Crystal & Symmetry & Case & Theory & Remark & Result & experimental value \\
\hline
LaGdO$_2$S & P3m1 & - & MACE-MPA-0 (machine-learned potential) & without LO-TO splitting & highest zone-center phonon frequency 393 cm-1 & - \\
Ga$_3$AlO$_6$ & Cm & - & DFT (PBE) & - & shortest distance from Ga to its first shell of neighbours 1.844 Å; longest distance from Ga to its first shell of neighbours 2.122 Å & - \\
Ti$_3$VWC$_5$ & R3m & - & PET-OMat-S (machine-learned potential) & - & shear modulus (Hill average) 179.0 GPa; Young's modulus (Hill average) 439.6 GPa; elastic constant C11 505.1 GPa; elastic constant C12 148.2 GPa; elastic constant C13 161.0 GPa; elastic constant C33 473.8 GPa & - \\
SrZnO2 & Pnma & - & DFT (PBE) & - & volume 14.2 Å³/atom & volume = 13.90 Å³/atom (diffraction) \\
A15 V$_3$Pb & - & uniaxial [111] strain of -1.6% & SevenNet-0 (machine-learned potential) & - & energy relative to the unstrained cell 0.794 meV/atom; uniaxial stress, positive in tension -1.005 GPa & - \\
ScHf2Nb & Pmm2 & - & DFT (PBE) & - & lattice constant a 3.118 Å; lattice constant b 4.988 Å; lattice constant c 5.544 Å; density 9.530 g/cm³; mean distance to the nearest neighbour 3.050 Å; shortest distance from Hf to its first shell of neighbours 3.015 Å & - \\
Ta2NbN3 & Cm & -2% biaxial strain in the (001) plane & DFT (PBE) & - & volume 10.7 Å³/atom & - \\
W$_3$Mn$_3$B$_4$ & Amm2 & uniaxial [001] strain of +3% & LAK & - & net magnetic moment 0.74 μB/atom & - \\
hexagonal diamond Si & P6$_3$/mmc & - & hybrid DFT (HSE06) & - & calculated smallest direct gap 1.748 eV & Si (Fd-3m): smallest direct gap = 3.4 eV (298 K, at Γ) \\
KCu$_2$Se$_2$ & I4/mmm & 1.5 GPa & DFT-LDA & - & density of states within about 0.2 eV of the Fermi level 0.555 states/eV per atom & - \\
Al$_4$Te$_2$SeS & - & two-dimensional structure & DFT (PBEsol) & - & ionization energy 5.60 eV & - \\
YHg & Pm-3m & - & DFT (PBE) & - & volume 25.9 Å³/atom & volume = 24.96 Å³/atom (diffraction) \\
Ag$_5$NiSn$_2$ & Pmm2 & - & DFT-LDA & - & lattice constant a 4.588 Å; lattice constant b 5.680 Å; lattice constant c 5.103 Å; density 10.43 g/cm³; mean distance to the nearest neighbour 2.767 Å; shortest distance from Sn to its first shell of neighbours 2.690 Å & - \\
Ti3WIrCu5 & Amm2 & at 6 GPa & r²SCAN+rVV10 & - & calculated band gap 0.00 eV & - \\
Ti & Im-3m & - & AM05 & - & volume 16.7 Å³/atom & volume = 17.68 Å³/atom (298 K, diffraction) \\
Sn$_4$ZnSe$_5$ & I4/mmm & 1 GPa & DFT (PBEsol) & - & density of states within about 0.2 eV of the Fermi level 0.107 states/eV per atom & - \\